Calculated properties

silver aluminum selenide (P3m1), (11-20) facet, 3.7 Å thick film by HSEsol => calculated smallest direct gap 3.383 eV; vs measured: bulk AgAlSe2 (chalcopyrite, I-42d): band gap 2.55 eV
Ag2Al (C2/c), (100) surface, 3.5 Å film by r²SCAN => calculated band gap 0.00 eV
BaMg11Zn (C2/m), neutral Ba vacancy, 52-atom cell by r²SCAN => mean outward shift of the defect site's first shell of neighbours -0.014 Å, largest shift of a host atom 0.091 Å
TiAg4 (I4/m), (100) surface, 12.8 Å film by HSEsol => work function 4.35 eV
Al2S2Te (I41md) by GGA-PBEsol => volume 24.8 Å³ per atom
La4Au2Ag3 (P-3m1) by PET-OMAD-S (machine-learned potential) => elastic constant C44 12.79 GPa, Poisson's ratio (Hill average) 0.392, longitudinal speed of sound in a polycrystal 2.995 km/s, transverse speed of sound in a polycrystal 1.262 km/s, elastic Debye temperature 145.6 K
Co7Pd2Ni5 (P3m1) by r²SCAN => density of states within about 0.4 eV of the Fermi level 0.988 states/eV per atom, spin polarisation near the Fermi level -70.06 %, largest spin moment on one atom 1.989 μB
Cd3ZnS3Se (Cm), (010) facet, 8.1 Å thick film by r2SCAN+D3(BJ) (remark: doubtful: it includes the strain energy of another functional's geometry) => surface energy 0.48 J/m²
HgSb2, thin film exposing the (110) face, ≈10 Å thick, Sb → P substitution at the outermost Sb sites by GGA-PBEsol => mean distance to the nearest neighbour 2.602 Å, height between the outermost atoms 7.756 Å, distance from a replaced site to the nearest atom of the rest of the film 2.540 Å
LaFeSi3 (I4mm) by GGA-PBEsol => formation energy -0.68 eV per atom
tantalum disilicide (P3_212) by r²SCAN => density of states within about 0.4 eV of the Fermi level 0.284 states/eV per atom
YSc3Pd8Cu4 (Immm) by BEEF-vdW (remark: doubtful: it includes the strain energy of another functional's geometry) => formation energy -0.65 eV per atom
ordered GaTe0.5Se0.5 (C2/m), freestanding sheet, 3 ML by rVV10 => ionization energy 5.12 eV
Na2AcYSe4 (P2/m), Pb at the Na position (site 1 of 2), 1/8 substitution by HSE => substitution energy 2.71 eV
wadsleyite (magnesium orthosilicate) (Imma), Pt at the Si position, 1/8 substitution by r²SCAN => calculated widest gap near the Fermi level 2.691 eV, calculated gap between filled and empty levels 1.032 eV; vs measured: undoped Mg2SiO4 (Pnma): optical gap 8.4 eV (optical absorption and reflectivity)
ordered PbSe0.25Te0.75 (Cmmm) by GGA-PBEsol => bulk modulus 47 GPa